{"compound": "ordered Mg0.5Zn0.5O", "space_group": "P3m1, No. 156", "system": "[0001] axis strained uniaxially by +1.5%", "method": "DFT (PBEsol)", "atomic volume [Å³ per atom]": 11.9}
{"compound": "sphalerite (ZnS)", "method": "PBEsol+U", "atomic volume [Å³ per atom]": 19.5, "observed": "volume = 19.09 Å³/atom (diffraction)"}
{"compound": "MgHgZnS3", "space_group": "P3m1, No. 156", "method": "MACE-MPA-0 (machine-learned potential)", "atomic volume [Å³ per atom]": 23.5}
{"compound": "InAlSb2", "space_group": "P-4m2", "system": "at 2 GPa", "method": "MACE-MPA-0+D3(BJ) (machine-learned potential)", "atomic volume [Å³ per atom]": 30.5}
{"compound": "Mg3SeTe2", "space_group": "Imm2, No. 44", "system": "(010) plane strained biaxially by +2.25%", "method": "CHGNet 0.3.0 (machine-learned potential)", "atomic volume [Å³ per atom]": 32.3}
{"compound": "Y2O3", "space_group": "P6/mmm, No. 191", "system": "P321 before optimization", "method": "SevenNet-0 (machine-learned potential)", "atomic volume [Å³ per atom]": 18.9, "observed": "Y2O3 (Ia-3): volume = 15.07 Å³/atom (298 K, diffraction)"}
{"compound": "alpha-SnO", "space_group": "P4/nmm, No. 129", "method": "r²SCAN+rVV10", "atomic volume [Å³ per atom]": 17.1, "observed": "volume = 17.48 Å³/atom (diffraction)"}
{"compound": "ZrTeO4F2", "space_group": "Pmmm, No. 47", "method": "PET-OMAD-S (machine-learned potential)", "atomic volume [Å³ per atom]": 16.7}
{"compound": "NaPSeTe", "space_group": "P3m1", "system": "at 3 GPa", "method": "rSCAN", "atomic volume [Å³ per atom]": 29.0}
{"compound": "Ta5Ge3", "space_group": "I4/mcm", "system": "+1% uniaxial strain along [110]", "method": "PET-OMat-S (machine-learned potential)", "atomic volume [Å³ per atom]": 16.9}
{"compound": "ordered HfTa0.5Nb0.5C2", "space_group": "C2/m, No. 12", "system": "(001) plane strained biaxially by -1.5%", "method": "DFT (PBEsol)", "atomic volume [Å³ per atom]": 11.3}
{"compound": "Cd2PCl", "space_group": "P3m1, No. 156", "method": "PET-MAD-S 1.6 (machine-learned potential)", "atomic volume [Å³ per atom]": 27.8}